Task: estimate the r2SCAN+D4 result for AlSmO3 perovskite.
Answer: a 5.276 angstrom, cell parameter along the b axis 7.451 angstrom and unit-cell parameter c 5.274 angstrom
When AlSmO3 (Pnma) is measured, a = 5.29, b = 7.474, c = 5.291 Å (diffraction, on the paper's own axes).